formula; space group; case; theory; mean atomic volume [A^3/atom]; observed
BaSrTiNbO6; F-43m; -; PBEsol; 12.8; -
E-phase TiNiSi; -; -; AM05; 12.8; volume = 13.19 Å³/atom (diffraction)
Sr3Fe2O5; Immm; -1% biaxial strain in the (001) plane; PBEsol; 13.2; -
BaSrOSe; P4/mmm; -; MS2; 27.2; -
ordered Sn0.75Si0.25O2; Cmmm; (100) plane strained biaxially by +2%; rigid-ion Morse (force field); 11.3; -
LiAgH2; R-3m; -; PET-MAD-S 1.6 (machine-learned potential); 9.5; -
Ba2CaWO6; I4/m; -3% biaxial strain in the (110) plane; vdW-DF; 15.1; unstrained Ba2CaWO6 (I4/m): volume = 14.76 Å³/atom (diffraction)
4H-ZnS; -; (0001) plane strained biaxially by -1.5%; CHGNet 0.3.0+D3(BJ) (machine-learned potential); 19.3; unstrained ZnS (4-layer polytype, P63mc): volume = 19.81 Å³/atom (diffraction)
CuAu-I Ga0.5Al0.5As; -; uniaxial [001] strain of +2%; PBE+D3(BJ); 23.1; -
Mn2Co3O8; Cmce; -; PBE+U; 10.3; -
Eu3B2Se6; C2/c; -; PBE+U; 26.6; -
β-NiS; -; -; r2SCAN; 13.6; volume = 13.96 Å³/atom (diffraction)
Co2PtPdSi4; Pm; -; LDA; 12.8; -
GaS; P-6m2; -; PBE+D3(BJ); 21.4; GaS (P63/mmc): volume = 21.57 Å³/atom (diffraction)
Pb6SeS5; C2/m; +1.5% biaxial strain in the (010) plane; LDA; 25.3; -
Na2MgSn; P63/mmc; -; MACE-MPA-0+D3(BJ) (machine-learned potential); 26.0; volume = 27.85 Å³/atom (293 K, diffraction)
Fe5Co6Pt2Ni; P4mm; uniaxial [110] strain of +3%; PET-OMat-S (machine-learned potential); 12.1; -
ordered Sn2.5Ge1.5C; I-4m2; -; PET-OMAD-S (machine-learned potential); 22.8; -
zinc-blende SnC; F-43m; -0.8% uniaxial strain along [110]; BLYP; 17.7; -
MnGeS2; C2/m; -; MACE-MPA-0 (machine-learned potential); 19.0; -
InTe; P63/mmc; -; PBEsol+D3; 33.8; InTe (Fm-3m): volume = 29.22 Å³/atom (diffraction)
ordered Ta0.25Nb0.75N; R-3m; at 1.5 GPa; PBEsol; 10.5; -
CdSiO2; P-6m2; -; rev-vdW-DF2; 12.9; -
HfZr2Ta3N6; Pmm2; (010) plane strained biaxially by +1%; PET-MAD-S 1.6 (machine-learned potential); 11.5; -